crystal & space group & case & method & remark & mean atomic volume [A^3/atom] & experiment \\
\hline
Sr2La2Ag2Se3S3 & Cm & - & r2SCAN meta-GGA & - & 26.6 & - \\
N$_{6}$TiZr$_{5}$ & P$\bar{6}$m2 & - & r2SCAN meta-GGA & - & 11.6 & - \\
Y2Ag2Te3Se & Cm & - & PET-MAD-S 1.6 (machine-learned potential) & - & 28.4 & - \\
AgGaMg$_{2}$ & R3m & - & PET-MAD-S 1.6 (machine-learned potential) & - & 18.8 & - \\
GaNi$_{2}$Sc$_{2}$ & Immm & - & r2SCAN meta-GGA & - & 15.8 & - \\
ScZn$_{2}$Zr & Fm$\bar{3}$m & - & r2SCAN meta-GGA & - & 18.4 & - \\
FePb3SeTe3 & R3m & - & r2SCAN meta-GGA & not the ground state & 30.1 & - \\
LuPPt & P$\bar{6}$m2 & - & r2SCAN+SOC & - & 18.1 & - \\
In3GaNAs3 & Cm & - & r2SCAN meta-GGA & - & 23.4 & - \\
YC8 & P6/mmm & - & MACE-MPA-0 (machine-learned potential) & - & 10.5 & - \\
FeV$_{2}$ & P$\bar{3}$m1 & at 5 GPa & r2SCAN-L & - & 11.8 & - \\
BrCoO$_{6}$Sr & P312 & -1% uniaxial strain along [0001] & r2SCAN meta-GGA & - & 12.4 & - \\
ordered HfS$_{0.75}$Se$_{0.75}$Te$_{0.5}$ & P3m1 & - & rVV10 & - & 26.2 & - \\
TlGaSSe & C2/m & -1.5% uniaxial strain along [100] & r2SCAN+rVV10 & - & 24.8 & - \\
ordered Zr$_{0.25}$Ti$_{0.75}$S$_{2}$ & R$\bar{3}$m & at 1.5 GPa & PET-OMat-S (machine-learned potential) & - & 20.2 & - \\
CuHg & P$\bar{6}$m2 & - & PET-OMAD-S (machine-learned potential) & - & 16.3 & - \\
cobalt distannide & I4/mcm & +3% uniaxial strain along [110] & r2SCAN meta-GGA & - & 18.3 & unstrained CoSn2 (I4/mcm): volume 18.42 Å³/atom (diffraction) \\
AgSr$_{2}$ & Pnnm & - & HSE06 hybrid DFT & - & 45.0 & - \\
ordered Al$_{1.5}$Ga$_{0.5}$SbBi & Fmm2 & - & PBEsol+D3(BJ) & - & 29.4 & - \\
Cs5NaH4F2 & Cmmm & - & DFT-LDA & - & 25.2 & - \\
InGaAl2N4 & P-42m & - & vdW-DF & - & 12.6 & - \\
ordered Mg$_{0.4}$Zn$_{0.6}$S & R3m & - & DFT (PBEsol) & - & 20.5 & - \\
In$_{2}$LiSbTe$_{2}$ & I$\bar{4}$m2 & -0.75% biaxial strain in the (110) plane & r2SCAN meta-GGA & - & 33.7 & - \\
dicopper tin trisulfide & Imm2 & at 12 GPa & r2SCAN meta-GGA & - & 17.7 & Cu2SnS3 (Cc) at ambient pressure: volume 20.11 Å³/atom (diffraction) \\
Ag$_{2}$SSnTe$_{2}$ & P3m1 & - & DFT (PBEsol) & - & 23.3 & - \\
TiSn2Te6 & P-31m & - & rVV10 & doubtful: it relaxed to a cell whose proportions differ from the given one's by over 8% & 31.9 & - \\
AgCu$_{3}$Pt$_{2}$ & P3m1 & - & SCAN & - & 13.5 & - \\
Au$_{3}$CuIn$_{8}$ & Pm$\bar{3}$m & - & rMS-RPBEl & - & 22.9 & - \\
Cu$_{2}$Pt & C2/m & - & DFT (PBEsol) & - & 12.7 & - \\
H$_{4}$IN & Imm2 & - & mBEEF & - & 16.5 & - \\
CuIr$_{2}$Ta & I4/mmm & -1.6% biaxial strain in the (001) plane & BLYP & - & 15.4 & - \\
InMg$_{2}$Zn & Cmmm & - & DFT (PBEsol) & - & 20.0 & - \\